DFT results

formula & space group & method & bulk modulus [GPa] & lab value \\
\hline
Zn3SeTe2 & Imm2 & PBEsol & 55 & - \\
triclinic ordered Hf$_{0.5}$Zr$_{0.5}$Br$_{1.5}$Cl$_{2.5}$ & P1 & PET-MAD-S 1.6+D3(BJ) (machine-learned potential) & 12 & - \\
zircon-type thorium germanate & - & MACE-MPA-0 (machine-learned potential) & 149 & bulk modulus 184 GPa (zircon, 300 K, high-pressure powder x-ray diffraction) \\
ScGa2AlO6 & R3 & MACE-MPA-0 (machine-learned potential) & 191 & - \\
monoclinic Ga$_{2}$AlPAs$_{2}$ & Pm & GFN1-xTB (tight binding) & 57 & - \\
tetragonal Ni$_{2}$CuZn$_{3}$ & P4/mmm & MACE-MPA-0 (machine-learned potential) & 132 & - \\
LaSi2NbO8 & I-4m2 & r²SCAN & 188 & - \\
cubic indium nitride & F$\bar{4}$3m & r²SCAN & 140 & InN (P63mc): bulk modulus 125.5 GPa (powder, x-ray diffraction in a diamond-anvil cell) \\
orthorhombic Hf$_{4}$TaVNb$_{2}$N$_{8}$ & Fmm2 & MACE-MPA-0 (machine-learned potential) & 281 & - \\
orthorhombic SnSi$_{4}$Ge$_{2}$C$_{3}$ & Imm2 & PET-OMAD-S (machine-learned potential) & 124 & - \\
hexagonal gallium nitride & - & PBEsol & 189 & bulk modulus 207 GPa (wurtzite, single crystal, X-ray diffraction) \\
zinc blende Si$_{0.5}$Ge$_{0.5}$ & - & LDA & 86 & - \\
cubic ordered AlSb$_{0.25}$As$_{0.75}$ & P$\bar{4}$3m & MACE-MPA-0 (machine-learned potential) & 70 & - \\
tetragonal YSi$_{2}$TaO$_{8}$ & I$\bar{4}$ & SevenNet-0 (machine-learned potential) & 190 & - \\
monoclinic Al$_{10}$InGaN$_{12}$ & C2/m & SevenNet-l3i5 (machine-learned potential) & 245 & - \\
trigonal ordered In$_{0.5}$Ga$_{0.5}$Sb & P3m1 & PBE & 39 & - \\
orthorhombic Ta$_{2}$NbC$_{3}$ & Immm & PBEsol & 337 & - \\
orthorhombic Al$_{6}$AsP$_{2}$Sb$_{3}$ & Pmm2 & PBEsol & 65 & - \\
Ag2ReTcO8 & I-4 & MACE-MPA-0 (machine-learned potential) & 28 & - \\
monoclinic Pt$_{3}$NiSi$_{4}$ & Pm & PBE & 173 & - \\
monoclinic ordered ScNbAl$_{0.5}$Ga$_{1.5}$Sb$_{2}$ & Cm & MACE-MPA-0 (machine-learned potential) & 87 & - \\
monoclinic LaLu$_{5}$ScAlO$_{12}$ & Cm & MACE-MPA-0+D3(BJ) (machine-learned potential) & 138 & - \\
orthorhombic NbWGe$_{2}$Si$_{2}$ & Amm2 & MACE-MPA-0 (machine-learned potential) & 185 & - \\
monoclinic Mn$_{2}$NbVO$_{7}$ & Cm & MACE-MPA-0 (machine-learned potential) & 97 & - \\
tetragonal LaSiGeTaO$_{8}$ & I$\bar{4}$m2 & MACE-MPA-0+D3(BJ) (machine-learned potential) & 198 & - \\
rhombohedral Ca$_{2}$SiCO$_{6}$ & R32 & PBEsol+D3 & 79 & - \\
MgSn2Br6 & P-31m & PBEsol & 33 & - \\
tetragonal RuNi$_{6}$Al$_{7}$ & P4/mmm & MACE-MPA-0 (machine-learned potential) & 172 & - \\
rhombohedral ScInO$_{3}$ & R$\bar{3}$ & r2SCAN+rVV10 & 187 & - \\
orthorhombic ordered Ba$_{0.5}$Sr$_{0.5}$HfO$_{3}$ & Cmmm & PBE & 150 & - \\
Mg2SnSiO6 & R3 & MACE-MPA-0 (machine-learned potential) & 155 & - \\
orthorhombic MnSTe & Pca2$_{1}$ & MACE-MPA-0 (machine-learned potential) & 34 & - \\